DFT results

r2SCAN meta-GGA gives orthorhombic gadolinium indate (space group Pnma, No. 62) a volume of 13.2 Å³/atom. Experimentally, GdInO3 (P63cm) has a volume of 14.27 Å³/atom (273 K, diffraction). r2SCAN meta-GGA predicts that orthorhombic Fe₅Co (space group Cmmm, No. 65) has a volume of 11.6 Å³/atom. r2SCAN meta-GGA predicts that rhombohedral Pd₂₃ZnSb₁₂Te₁₂ (space group R3, No. 146) has a volume of 21.3 Å³/atom. HSE06 hybrid DFT gives monoclinic neodymium orthoantimonate (space group P2₁/c, No. 14) a volume of 13.3 Å³/atom. r2SCAN meta-GGA predicts that orthorhombic Nb₁₆Mo₈Cr₈H (space group Amm2, No. 38) (NM calculation) has a volume of 15.3 Å³/atom. r2SCAN-L predicts that one-dimensional long-period superstructure PdCu₃ (space group P4/mmm, No. 123) has a volume of 12.7 Å³/atom. Experiment gives PdCu3 (P4mm) a volume of 12.61 Å³/atom (diffraction). GGA-PBEsol gives orthorhombic Mo₁₆Ni₃₁Ir (space group Fmm2, No. 42) a volume of 12.0 Å³/atom. r2SCAN+U predicts that monoclinic BaMn₃O₆ (space group P2₁/c, No. 14) has a volume of 12.9 Å³/atom.